Simulation summary

Calculations on NbW3Ge2Si6 (space group Cm) with DFT-PBEsol yield an average volume per atom of 14.0 Å³ per atom.
Calculations on MoW (space group R3) with DFT-PBEsol yield an average volume per atom of 15.8 Å³ per atom.
Calculations on Au (space group Fm-3m) with DFT-r2SCAN yield an average volume per atom of 17.6 Å³ per atom. In experiments on Au (Fm-3m), the volume is 16.88 Å³/atom (293 K, diffraction).
Calculations on Pb2Sn3Si (space group Cm) with PET-OMat-S (machine-learned potential) yield an average volume per atom of 35.6 Å³ per atom.
Calculations on AlGa2InS6 (space group Cm) with MACE-MPA-0 (machine-learned potential) yield an average volume per atom of 20.7 Å³ per atom.
With MACE-MPA-0 (machine-learned potential), we obtain for GeSi3O8 (space group C2) an average volume per atom of 15.7 Å³ per atom.
With revPBE, we obtain for PbCaTi2O6 (space group Cmcm) an average volume per atom of 12.2 Å³ per atom.
With MACE-MPA-0 (machine-learned potential), we obtain for cubic BaFeO3 (space group Pm-3m) an average volume per atom of 13.1 Å³ per atom. In experiments on BaFeO3 (R3m), the volume is 13.08 Å³/atom (293 K, diffraction).